{"compound": "indium gallium telluride InGa3Te4", "space_group": "P3m1, #156", "system": "Cl_Te (site 4 of 4), 6.25% Cl doping, +2% biaxial strain in the (0001) plane", "method": "HSE03", "remark": "doubtful", "net spin magnetisation per cell [μB]": 0.031, "max. atomic spin moment ms [μB]": 0.003}
{"compound": "molybdenum tungsten vanadium sulfide MoW2VS8", "space_group": "Pmm2, #25", "method": "GFN1-xTB (tight binding)", "remark": "doubtful: it relaxed to a cell whose proportions differ from the given one's by over 8%", "volume per atom [Å3/atom]": 16.7}
{"compound": "gallium phosphide GaP", "space_group": "P3m1, #156", "system": "+0.75% biaxial strain in the (0001) plane", "experiment": "unstrained GaP (F-43m): band gap = 2.26 eV (300 K)", "method": "DFT-HSE06", "theoretical width of the largest electronic gap close to EF [eV]": 2.062, "theoretical energy gap between occupied and unoccupied states [eV]": 2.062}
{"compound": "tin platinum selenide SnPt2Se6", "space_group": "R-3, #148", "system": "neutral Pt_Se, 36-atom supercell, referenced to the pure elements", "method": "PBE+D3(BJ)", "formation energy [eV]": 1.02}